Formula, Space group, Case, Method, Cell volume per atom [Å³/atom], observed
Sr(SH)2, P-3m1, -, r²SCAN+rVV10, 21.6, -
rhombohedral Ca3MnBr8, No. 166, -, r²SCAN+U+rVV10, 30.9, -
NiSe2I, C2/m, -, r²SCAN+rVV10, 26.3, -
Ta2V0.667Mg0.333O6, No. 136, randomly substituted solid solution, r²SCAN+U, 11.5, -
orthorhombic Ba4MnGa2S6F4, No. 64, -, r2SCAN, 21.8, "volume = 21.83 Å³/atom (293 K, diffraction)"
CuAl0.633Sc0.367O2, No. 166, randomly substituted solid solution, r2SCAN, 10.9, -
La0.125Y0.875ScO3, No. 62, randomly substituted solid solution, r2SCAN, 12.4, -
C8H7EuO9S, P-1, -, r²SCAN+rVV10, 10.6, -
BaCoF4, Cc, -, r²SCAN+U, 14.9, BaCoF4 (Cmc21): volume = 15.02 Å³/atom (diffraction)
HgTe0.114S0.886, F-43m, random alloy, r²SCAN+rVV10, 26.5, -
InGaSe (In fraction 0.104), No. 187, randomly substituted solid solution, r²SCAN+rVV10, 25.1, -
cubic ZnMn2S4, No. 227, -, r2SCAN, 18.5, -
Cu0.75Ag0.25GaS2, I-42d, random alloy, r2SCAN, 19.3, -
PbZr0.75Hf0.25O3, No. 55, randomly substituted solid solution, r2SCAN, 14.3, -
Sc0.75Mg0.25Ni2Sn, Fm-3m, random alloy, r2SCAN, 14.8, -
ZnV2O6, Pbcn, -, r2SCAN, 10.0, ZnV2O6 (C2): volume = 11.07 Å³/atom (diffraction)